The (100) surface of C3H6KO7P (space group P212121) (ending in KHO (out of KHO2) over HO, HO (out of HC2O), half a plane of O, P, 2 C (out of HC2O), O, H, O (out of KHO2) and H2C) was studied in r2SCAN+rVV10, where its outer atoms move out from slab middle (O) equals -0.07 Å, its outer atoms move out from slab middle (K) equals -0.09 Å and its outer atoms move out from slab middle (H) equals -0.03 Å. Ru migration by the interstitial mechanism in C (space group Fd-3m) (diamond-cubic, charge 0, unpaired electrons: 2) was studied in HSE06 (remark: If the spin changes on the way, to 0 unpaired electrons, the barrier in r2SCAN could be as low as 4.01 eV; If the spin changes on the way, to 0 unpaired electrons, the barrier in HSE06 could be as low as 3.85 eV), where its migration barrier (in all three dimensions) equals 4.27 eV. A V_Ag center in Ag2InGaTe4 (space group I-4) (2a position (0, 0, 0), optimal growth conditions for forming this defect) was studied in r2SCAN+rVV10 with HSE06 band edges, where its formation energy with Fermi level in mid gap equals -0.03 eV. A single gallium impurity atom in Sc2Co21B6 (space group Fm-3m) was studied in r2SCAN (remark: it replaces Sc), where its heat of solution at saturation equals -0.13 eV and its change of volume equals -5.2 Å³ per solute atom. Within r2SCAN, a small electron polaron in Ca3Al2P4 (space group C2/c) (remark: no self-trapped carrier was found) is found to have a trapping energy of 0.00 eV. Within r2SCAN with HSE06 band edges, a Cd_Ge center in zinc blende GeSi is found to have a unpaired electrons (charge 0) of 2, a unpaired electrons (charge -1) of 1 and a unpaired electrons (charge -2) of 0.00. Within r2SCAN, a (111) slab of Sr3WO6 (space group C2/m) (O-terminated, with O and O beneath) is found to have an outer atoms move out from slab middle (O) of -0.44 Å. Within PBE0, a V_In-Zn_In pair in bixbyite In2O3 (space group Ia-3) (remark: the host may rearrange around Zn_In–v_In(+2); the host may rearrange around Zn_In(+1); the host may rearrange around v_In(+1)) is found to have a binding energy (positive if they attract) (Zn_In(+1) + v_In(+1) → Zn_In–v_In(+2)) of 1.12 eV. A V_Mg center in K2Mg2AsP (space group P4mm) (under the most favorable growth conditions for the defect) was studied in r2SCAN+rVV10 with HSE06 band edges, where its formation energy with Fermi level in mid gap equals 1.59 eV. A V_O-V_O pair in cubic Y2O3 (space group Ia-3) was studied in HSE06, where its transition level above valence band (+1/0) equals 4.57 eV, its transition level below conduction band (+1/0) equals 1.08 eV, its transition level above valence band (0/-1) equals 5.22 eV and its transition level below conduction band (0/-1) equals 0.44 eV. Within r2SCAN with HSE06 band edges, a Cl_F center in rhombohedral AlF3 is found to have a unpaired electrons (charge +2) of 0.00, a unpaired electrons (charge +1) of 1 and a unpaired electrons (charge 0) of 0.00. Within r2SCAN, the (001) surface of Ag2P2O7 (space group C2/m) (ending in half a plane of Ag over 2 O) is found to have a moment within spheres of topmost atoms (Ag) of 0.40 μB. Within r2SCAN with HSE06 band edges, CaAlSiO4F (space group C2/c) (remark: only lower bounds) is found to have a p type limit above valence band of 1.36 eV. A Ta_Hf-Si_Hf pair in o-HfO2 (space group Pca2_1) was studied in HSE06 (remark: some electrons of Si_Hf–Ta_Hf(-4) may be the host's own; some electrons of Si_Hf–Ta_Hf(-6) may be the host's own; Si_Hf–Ta_Hf(-6) may not be converged; the host may rearrange around Si_Hf–Ta_Hf(-6); the host may rearrange around Si_Hf–Ta_Hf(-4)), where its transition level above valence band (-4/-6) equals 5.71 eV and its transition level below conduction band (-4/-6) equals 0.37 eV. A S_B center in SrB2S4 (space group P2_1/c) (4e (0.27, 0.73, 0.82)) was studied in r2SCAN with HSE06 band edges (remark: further charges may be stable), where its transition level above valence band (+3/+2) equals 0.29 eV, its transition level below conduction band (+3/+2) equals 3.54 eV, its transition level above valence band (+2/+1) equals 0.58 eV, its transition level below conduction band (+2/+1) equals 3.25 eV, its transition level above valence band (0/-1) equals 1.50 eV and its transition level below conduction band (0/-1) equals 2.33 eV. Within r2SCAN, the (010) surface of CaAgGe2O6 (space group C2/c) (ending in 2 O over Ag, from the bulk band edges) is found to have an ionization energy of 6.6 eV. Within r2SCAN, a (0001) slab of rhombohedral perovskite LaNiO3 (terminated by half a plane of Ni, with LaO3 beneath) is found to have an outer atoms move out from slab middle (Ni) of -0.53 Å. Within r2SCAN, a (103) slab of TbMnSi (space group P4/nmm) (Si-terminated, with Tb, Mn and Si beneath) is found to have a work function of 3.5 eV. Within HSE06, vacancy-assisted diffusion of substitutional In on B sites in zinc blende BN (q=-3) is found to have a migration barrier (in all three dimensions) of 3.46 eV and a top of the highest hop in which the guest moves of 0.08 eV. Within r2SCAN, a (001) slab of Cu2FeSiSe4 (space group I-42m) (terminated by half a plane of Cu, with 2 Se beneath) is found to have a moment within spheres of topmost atoms (Fe) of 3.31 μB. A F_O center in Mg3ZnO4 (space group Pm-3m) (Wyckoff 3d, x = 0.5, y = 0, z = 0) was studied in HSE06, where its transition level above valence band (+1/0) equals 4.17 eV and its transition level below conduction band (+1/0) equals 0.03 eV. A Ni_Ga center in Ga2AlN3 (space group Imm2) (under the most favorable growth conditions for the defect) was studied in r2SCAN with HSE06 band edges, where its formation energy with Fermi level in mid gap equals 3.26 eV. Within HSE06, a (110) slab of VO2 (space group I4/m) (O-terminated, with V beneath, from the bulk band edges) is found to have an electron affinity of 5.1 eV. Within r2SCAN, a (100) slab of SrAl2O4 (space group C2) (Al2O2-terminated, with O beneath and, on the other side, Sr-terminated, with 2 O beneath) is found to have a mean surface energy of 1.41 J/m², a filled surface states above valence top of 0.90 eV, an empty surface states below conduction bottom of 0.26 eV and a mean tensile surface stress averaged over directions of 0.1 N/m. A Zr_La-Si_La pair in A-type La2O3 was studied in HSE06 (remark: the host may rearrange around Si_La–Zr_La(0)), where its metastable transition level above valence band (+1/0) equals 4.11 eV, its metastable transition level below conduction band (+1/0) equals 1.19 eV, its metastable transition level above valence band (0/-1) equals 4.84 eV and its metastable transition level below conduction band (0/-1) equals 0.47 eV. cristobalite-like BPO4 was studied in r2SCAN, where its nearest neighbours (B–O) equals 1.46 Å and its nearest neighbours (P–O) equals 1.53 Å. A N_O center in low-temperature La2WO6 (position 4a, x/a = 0.0, y/b = 0.29, z/c = 0.82) was studied in r2SCAN with HSE06 band edges, where its emission width at 300 K (electron capture at charge 0) equals 0.67 eV. Within r2SCAN with HSE06 band edges, Al on Be's site in ZnBe2Se3 (space group Cc) (site 4a at 0.0 0.25 0.5, in the growth that favours it most) (remark: further charges may be stable) is found to have a formation energy with Fermi level in mid gap of 0.29 eV. Within r2SCAN+rVV10 with HSE06 band edges, a V_Se center in MgHgCd2Se4 (space group I-42m) (under the most favorable growth conditions for the defect) (remark: further charges may be stable) is found to have a formation energy with Fermi level at valence band top (charge +2) of 0.28 eV and a formation energy with Fermi level at valence band top (charge 0) of 1.92 eV. When Bi2WO6 (Pca21) is measured, the volume is 13.55 Å³/atom (diffraction). Within r2SCAN, Bi2WO6 (space group Aea2) is found to have a volume of 14 Å³/atom. Within r2SCAN with HSE06 band edges, a Mg_Cu center in CuAlTeS (space group Cc) (remark: further charges may be stable) is found to have a transition level above valence band (+1/-1) of 2.11 eV and a transition level below conduction band (+1/-1) of 0.38 eV. Within HSE06, a Sb_Ge-As_Ge pair in diamond-cubic Ge is found to have a metastable transition level above valence band (+2/+1) of 0.52 eV, a metastable transition level below conduction band (+2/+1) of 0.23 eV, a metastable transition level above valence band (+1/0) of 0.40 eV and a metastable transition level below conduction band (+1/0) of 0.35 eV.